Simulation summary

ScInGaN3 in P3m1 by RPBE => me* 0.39 m₀
CoCuAl in F-43m, (1 1 0) slab, t_film = 9.7 Å by GGA-PBEsol => E_vac − EF 4.49 eV
α-PbF2 in Pnma, Ga on the Pb site, 1-in-8 replacement by GGA-PBEsol => b-axis lattice constant 3.791 Å, cell parameter along the c axis 7.627 Å, mean distance between the dopant and its 7 nearest neighbours 2.373 Å, relative change in volume per atom -2.493 %
HfZrSi2O8 in I-4m2, neutral O self-interstitial, 36-atom simulation cell, with respect to the elemental phases by MACE-MPA-0 (machine-learned potential) => defect formation enthalpy ΔHf 2.52 eV
Pt2CuAl in Pmmm, neutral Cu vacancy, under +1% of biaxial strain in the (100) plane ({110} on the underlying tetragonal axes), 32-atom cell, from the pure elements by PET-OMat-S (machine-learned potential) => defect formation enthalpy ΔHf 1.09 eV
L12 FeNi3 in Pm-3m, (111) surface, 4.0 Å film by GGA-PBEsol => surface energy 2.37 J m-2
SnSiO4 in Cmmm, neutral O vacancy defect (3-fold site), 24-atom simulation cell, with respect to the elemental phases by GGA-PBEsol => defect formation enthalpy ΔHf 3.88 eV
WMoSe2Te2 in P-6m2 by HSEsol => calculated maximum gap around the Fermi energy 0.603 eV, calculated energy gap between occupied and unoccupied states 0.603 eV
CdHgZn3S5 in R3m by Stillinger-Weber (force field) (remark: without LO-TO splitting) => highest Γ-point phonon frequency 453 cm⁻¹
CsMn2P2 in I4/mmm by GGA-PBE => volume 21.6 A^3/atom [measured: volume = 23.87 Å³/atom (diffraction)]
NbW2S4Se2 in Cm, Al substituting for W (next to 3 S and 3 Se), 25% Al by PBE+D3(BJ) => unit-cell edge length a 12.24 Å, b-axis lattice constant 3.268 Å, cell parameter along the c axis 9.727 Å, mean distance between the dopant and its 6 nearest neighbours 2.504 Å, relative change in volume per atom 2.195 %
MgCdS2 in P3m1, (11-20) surface, 6.1 Å film by GGA-PBE => conduction band minimum below the vacuum level 3.67 eV